DFT results

GGA-PBE gives the (111) facet of L12-ordered Fe3Pt (4.3 Å slab) a work function of 4.7 eV.
GGA-PBE predicts that the (11-20) facet of Ga2Al3P4As [R3m] (7.9 Å slab) has a surface energy of 0.8 J/m².
GGA-PBEsol gives LiCdSn [P63/mmc] a volume of 22 Å³ per atom.
HSE06@PBE gives the (010) facet of GeSi2N4 [P21/m] (7.4 Å slab) a theoretical smallest direct gap of 2.338 eV.
r²SCAN predicts that a (100) film of Ni2MnGa (about 8 Å thick ({110} on the underlying tetragonal axes), with W for the outermost Mn) has a density of states within about 0.2 eV of the Fermi level of 0.784 states/eV per atom, a spin polarisation near the Fermi level of 10.50 % and a largest spin moment on one atom of 3.564 μB.
LDA predicts that the (110) surface of Sc3In2N5 [I4/mmm] (9.1 Å film) (remark: doubtful: it includes the strain energy of another functional's geometry) has a surface energy of 1.2 J/m².
MACE-MPA-0 (machine-learned potential) predicts that the (010) facet of GaAl [Cm] (5.9 Å slab) has a surface energy of 0.6 J/m².
PBE0+D3(BJ) predicts that the (10-10) surface of wurtzite InAs [P63mc] (7.5 Å film) has an electron affinity of 3.5 eV. In the lab, InAs (F-43m) shows an electron affinity of 4.9 eV.
GGA-PBEsol predicts that the (11-20) facet of GaAl4P3Sb2 [R3m] (8.1 Å slab) has an ionization potential of 5.1 eV.
GGA-PBEsol predicts that the (100) facet of TiMoCu2 [Pmn21] (4.4 Å slab) has a density of states within about 0.2 eV of the Fermi level of 0.806 states/eV per atom.
PW91 predicts that the (111) surface of L12 LaTl3 [Pm-3m] (5.5 Å film) has a work function of 3.4 eV.
LDA predicts that a sheet of SnSb2Te4 [R-3m] (2-layer-thick film) has an ionization potential of 4.8 eV.
GGA-PBEsol gives a neutral S-on-Sb antisite in NiSbS [P213] (24-atom cell) a density of states within about 0.4 eV of the Fermi level of 0.495 states/eV per atom.
PBE+D3 gives the (110) facet of chalcopyrite CuInS2 (7.9 Å slab) an ionization potential of 5.1 eV. Experimentally, CuInS2 (I-42d) has an ionisation energy of 5.05 eV.
GGA-PBEsol gives a Ti dopant on a Nb site (Ti_Nb) in TaNbAl6 [P4/mmm] (1/4 substitution) a density of states within about 0.4 eV of the Fermi level of 0.203 states/eV per atom.
B3LYP gives a neutral Ge-on-Si antisite (site 1 of 5) in SiGe [P1] (30-atom cell) (remark: doubtful: the step to a band edge, which was taken from another method's bands, may not hold here) a theoretical widest gap near the Fermi level of 1.607 eV and a theoretical gap between filled and empty levels of 1.607 eV. Experiment gives Si0.5Ge0.5 (alloy, amorphous) an optical gap of 1.43 eV (film, hydrogenated a-Si,Ge:H, about 50 at.% Ge, magnetron sputtered, Tauc plot).
LDA predicts that the (11-20) facet of TaNbN2 [P-6m2] (8.8 Å slab) has a density of states within about 0.2 eV of the Fermi level of 0.536 states/eV per atom.
PBE0@PBE predicts that tetragonal HfO2 has a theoretical band gap of 7.2 eV. Measurements on HfO2 (phase not stated) find a band gap of 5.8 eV.
r²SCAN gives In4AsSb3 [P-43m] a formation energy of -0.3 eV per atom.
PBE+D3(BJ) gives a sheet of MoReS4 [Pm] (2-layer-thick film) a cleavage energy of 0.6 J/m².
GGA-PBEsol gives the (001) facet of cubic ZrN (15.9 Å slab) a surface energy of 1.6 J/m².
HSE06@PBE gives the (010) facet of Ba3P4 [Fdd2] (13.8 Å slab) an electron affinity of 2.1 eV.
rev-vdW-DF2 gives a sheet of MoReS2Se2 [Cm] (2-layer-thick film) (remark: doubtful) a work function of 4.2 eV.
GGA-PBEsol predicts that HfZrTiN3 [Imm2] has a density of states within about 0.2 eV of the Fermi level of 0.390 states/eV per atom.